Computed values

tetragonal CoSiTh in No. 109 by r²SCAN -> maximum local magnetic moment 0.78 μ_B, net magnetization 0.15 T, abs(P(E_F)) 1 %, energy change from FM to the most stable non-FM ordering 10 meV per magnetic atom
rhombohedral B6Si in No. 166 by r²SCAN -> maximum local magnetic moment 0.09 μ_B, net magnetization 0.10 T, abs(P(E_F)) 19 %
V8Al3B6 in Cmmm by r²SCAN -> maximum local magnetic moment 2.19 μ_B, net magnetization 0.00 T, abs(P(E_F)) 0.0 %, energy change from FM to the most stable non-FM ordering -147 meV per magnetic atom
Li6NS in P-3m1 by r²SCAN (remark: the magnetic order is undecided) -> maximum local magnetic moment 0.21 μ_B, net magnetization 0.03 T, abs(P(E_F)) 47 %, energy change from FM to the most stable non-FM ordering 0.0 meV per magnetic atom
hexagonal SV in No. 194 by r²SCAN -> maximum local magnetic moment 2.22 μ_B, net magnetization 0.00 T, energy change from FM to the most stable non-FM ordering -353 meV per magnetic atom
CaCu5-type Fe5Y by r²SCAN -> maximum local magnetic moment 2.78 μ_B, net magnetization 1.58 T, abs(P(E_F)) 65 %, energy change from FM to the most stable non-FM ordering 163 meV per magnetic atom
cubic CoGdH6Li in No. 216 by r²SCAN -> maximum local magnetic moment 6.91 μ_B, net magnetization 0.00 T, abs(P(E_F)) 0.0 %, energy change from FM to the most stable non-FM ordering -12 meV per magnetic atom
tetragonal AgH2Rh2 in No. 139 by r²SCAN (remark: the magnetic order is undecided) -> maximum local magnetic moment 0.43 μ_B, net magnetization 0.24 T, abs(P(E_F)) 42 %, energy change from FM to the most stable non-FM ordering 0.4 meV per magnetic atom
CoVO3 in P-1 by r2SCAN+U -> maximum local magnetic moment 2.53 μ_B, net magnetization 0.00 T, energy change from FM to the most stable non-FM ordering -24 meV per magnetic atom
cubic Be2FeRh in No. 225 by r²SCAN -> maximum local magnetic moment 2.59 μ_B, abs(P(E_F)) 0.0 %
BiCr3Se6 in C2/m by r2SCAN+rVV10 -> maximum local magnetic moment 2.95 μ_B, net magnetization 0.44 T, energy change from FM to the most stable non-FM ordering 10.3 meV per magnetic atom
orthorhombic O3Ti2 in No. 60 by r²SCAN -> maximum local magnetic moment 0.65 μ_B, net magnetization 0.45 T, abs(P(E_F)) 59 %, energy change from FM to the most stable non-FM ordering 8 meV per magnetic atom
Z phase (CrNNb) by r2SCAN+rVV10 -> maximum local magnetic moment 1.26 μ_B, net magnetization 0.00 T, abs(P(E_F)) 0.0 %, energy change from FM to the most stable non-FM ordering -42 meV per magnetic atom
cubic Laves phase Be2Ti by GGA-PBE -> maximum local magnetic moment 0.77 μ_B, net magnetization 0.39 T, abs(P(E_F)) 19 %, energy change from FM to the most stable non-FM ordering 38 meV per magnetic atom
trigonal Li3Rh in No. 164 by r2SCAN+D4 -> maximum local magnetic moment 0.62 μ_B, net magnetization 0.12 T, abs(P(E_F)) 25 %, energy change from FM to the most stable non-FM ordering 11 meV per magnetic atom
rhombohedral AgCrSe2 in No. 166 by r²SCAN -> maximum local magnetic moment 3.01 μ_B, net magnetization 0.00 T, energy change from FM to the most stable non-FM ordering -5.1 meV per magnetic atom; vs experiment: AgCrSe2 (R3m): ordered moment = 2.55 μB (for Cr, powder neutron diffraction); AgCrSe2 (hexagonal delafossite-type, polar R3m): saturation moment per atom = 0.7 μB (single crystal, in a saturating field, pulsed-field magnetization)